{"compound": "PtZrPb3Se7", "space_group": "I4mm", "method": "GGA-PBEsol", "density of electronic states g(E) within roughly 0.4 eV on either side of the Fermi level [states/eV per atom]": 0.337}
{"compound": "La5AgPb3", "space_group": "P63/mcm", "system": "+0.8% biaxial strain in the (10-10) plane", "method": "GGA-PBE", "density of electronic states g(E) within roughly 0.4 eV on either side of the Fermi level [states/eV per atom]": 1.017, "strain energy [meV/atom]": 0.904, "average in-plane stress (tensile positive) [GPa]": 0.544}
{"compound": "NiCo2RuSi8", "space_group": "P4/mmm", "method": "GGA-PBE", "density of electronic states g(E) within roughly 0.4 eV on either side of the Fermi level [states/eV per atom]": 0.361}
{"compound": "Ni3PtFe8", "space_group": "P-3m1", "method": "AM05", "density of electronic states g(E) within roughly 0.4 eV on either side of the Fermi level [states/eV per atom]": 1.127, "spin polarization around the Fermi energy [%]": -46.39, "maximum spin magnetic moment on a single atom [μ_B]": 2.648}
{"compound": "Sn2CoRu", "space_group": "P6/mmm", "method": "LDA", "density of electronic states g(E) within roughly 0.4 eV on either side of the Fermi level [states/eV per atom]": 1.044, "spin polarization around the Fermi energy [%]": -2.34, "maximum spin magnetic moment on a single atom [μ_B]": 0.135}
{"compound": "WTiMo2Te8", "space_group": "Pmm2", "method": "optB88-vdW", "density of electronic states g(E) within roughly 0.4 eV on either side of the Fermi level [states/eV per atom]": 0.439}
{"compound": "Nb2TiN3", "space_group": "C2/m", "method": "r²SCAN+D3(BJ)", "density of electronic states g(E) within roughly 0.4 eV on either side of the Fermi level [states/eV per atom]": 0.419}
{"compound": "Al2Nb3Hf3C4", "space_group": "P3m1", "method": "r²SCAN", "density of electronic states g(E) within roughly 0.4 eV on either side of the Fermi level [states/eV per atom]": 0.310}
{"compound": "Cd4IrSr", "space_group": "Pmma", "method": "WC", "density of electronic states g(E) within roughly 0.4 eV on either side of the Fermi level [states/eV per atom]": 0.442}
{"compound": "cubic perovskite FeSrO3", "system": "antiferromagnetic order between adjacent (110) planes", "method": "GGA-PBEsol", "density of electronic states g(E) within roughly 0.4 eV on either side of the Fermi level [states/eV per atom]": 0.346, "maximum spin magnetic moment on a single atom [μ_B]": 2.851, "ΔE relative to the FM-initialized calculation [meV per Fe atom]": 191.1, "measured": "FeSrO3 (cubic perovskite, Pm-3m): ordered moment 2.7 μB (for Fe, 77 K, stoichiometric, helical order)"}
{"compound": "Fe3Co4Ni5", "space_group": "P2/m", "system": "+3% shear strain between [001] and [010]", "method": "GGA-PBEsol", "density of electronic states g(E) within roughly 0.4 eV on either side of the Fermi level [states/eV per atom]": 0.911, "spin polarization around the Fermi energy [%]": -41.93, "maximum spin magnetic moment on a single atom [μ_B]": 2.651, "strain energy [meV/atom]": 5.219, "shear component of the stress tensor [GPa]": 5.275}
{"compound": "face-centered cubic Co", "system": "antiferromagnetic order between adjacent (111) planes", "method": "GGA-PBE", "density of electronic states g(E) within roughly 0.4 eV on either side of the Fermi level [states/eV per atom]": 2.051, "maximum spin magnetic moment on a single atom [μ_B]": 1.393, "measured": "Co (cubic close-packed (fcc), nanocrystalline, Fm-3m): ordered moment 1.8 μB (film, 21.6 nm, for Co, 300 K, SQUID magnetometry)"}
{"compound": "Ge3As4", "space_group": "Fd-3m", "method": "GGA-PBE", "density of electronic states g(E) within roughly 0.4 eV on either side of the Fermi level [states/eV per atom]": 0.576}
{"compound": "NbTa2C3", "space_group": "P-62c", "system": "lattice fixed to that of Ta2NbN3", "method": "GGA-PBEsol", "density of electronic states g(E) within roughly 0.4 eV on either side of the Fermi level [states/eV per atom]": 0.569}
{"compound": "Al8Cd2PtNi", "space_group": "P2/m", "method": "GGA-PBEsol", "density of electronic states g(E) within roughly 0.4 eV on either side of the Fermi level [states/eV per atom]": 0.309}
{"compound": "W3TaS8", "space_group": "Pmm2", "system": "biaxially strained by +2% in the (010) plane", "method": "PBE+D3(BJ)", "density of electronic states g(E) within roughly 0.4 eV on either side of the Fermi level [states/eV per atom]": 0.212, "strain energy [meV/atom]": 12.07, "average in-plane stress (tensile positive) [GPa]": 5.384}